At the DFT-PBEsol level, paraelectric LN (remark: without LO-TO splitting) shows an ω_max(Γ) of 873 cm^-1. Measurements on LiNbO3 (R-3) find a highest zone-centre phonon of 738 cm⁻¹ (powder, Raman scattering).